First-principles data

| crystal | space group | case | functional | result | experiment |
|---|---|---|---|---|---|
| AgCuSnTe3 | P21/m | - | PBEsol | density of states within about 0.4 eV of the Fermi level 0.450 states/eV per atom; shear modulus (Hill average) 18.55 GPa; Young's modulus (Hill average) 49.89 GPa; Poisson's ratio (Hill average) 0.345; longitudinal speed of sound in a polycrystal 3.266 km/s; transverse speed of sound in a polycrystal 1.589 km/s | - |
| LiTlHgTe2 | C2/m | (110) face, film 8.6 angstroms in thickness | N12 | electron affinity 3.21 eV | - |
| CrPt2Al4 | C2/m | Ge substituting for Al (11-fold site), 1 in 24 | PBEsol | substitution energy 1.06 eV | - |
| In5P2As3 | C2 | (100) face, film 4.7 angstroms in thickness | HISS | computed smallest direct gap 0.915 eV | In5P2As3 (alloy, F-43m): band gap 0.79 eV (film, 77 K, photoluminescence) |